Computed values

| formula | symmetry | case | method | remark | result | measured |
|---|---|---|---|---|---|---|
| AuCuSn2 | P-6m2 | - | PBE | - | length of lattice vector a 4.310 Å; unit-cell parameter c 10.71 Å; ρ_calc 9.596 g cm⁻³; mean nearest-neighbour (NN) spacing 2.687 Å; shortest Cu–neighbor distance in the first coordination shell 2.481 Å; maximum distance from Cu to its first-shell neighbors 2.780 Å | - |
| Ti3TaNb2C6 | #187 | - | optB88-vdW | doubtful: it includes the strain energy of another functional's geometry | ΔEf -0.13 eV/atom | - |
| Hf2N2S | P-3m1 | - | TPSS | - | cell volume per atom 14.3 Å3/atom | - |
| ordered Cd0.5Hg0.5Br2 | - | nanosheet, uniaxially strained in-plane by +3.2%, normal to a shortest lattice vector | PBE | - | ionization energy 7.05 eV | - |
| Si3N4 (trisilicon tetranitride) | #227 | lattice parameters set to Ge3N4 values | PBE | without LO-TO splitting | maximum zone-center phonon frequency (no LO-TO splitting) 706 cm^-1 | unstrained Si3N4 (beta, P63/m): highest zone-centre phonon = 1045 cm⁻¹ (ceramic, 300 K, micro-Raman) |
| Ta2O5 (tantalum(V) oxide) | #25 | under biaxial strain of +3% in the (100) plane, other dimensions fixed | PBE | - | energy relative to the unstrained structure 28.16 meV atom⁻¹; ⟨σ∥⟩ (tension positive) 10.07 GPa | - |
| NiCuAl2 | #123 | - | RPBE | doubtful: it includes the strain energy of another functional's geometry | ΔEf -0.41 eV/atom | - |
| MgSn2Zn3Se6 | #157 | - | PBE | doubtful: it includes the strain energy of another functional's geometry | ΔEf -0.54 eV/atom | - |
| SrCaRu2O6 | #121 | - | LDA | doubtful: it includes the strain energy of another functional's geometry | ΔEf -2.25 eV/atom | - |
| Cd3In2GeO8 | #8 | - | PBEsol | - | cell volume per atom 13.5 Å3/atom | - |
| CaCu5-type LaCo5 | #191 | - | PBEsol | - | density of states within about 0.2 eV of the Fermi energy 1.589 states/eV per atom; DOS spin polarization near EF -79.92 %; maximum local spin moment 1.450 μB | ordered moment = 1.6 μB (for Co, 293 K, time-of-flight neutron powder diffraction) |
| TbFe3Ni6P5 | #194 | - | PBE | - | cell volume per atom 12.7 Å3/atom | - |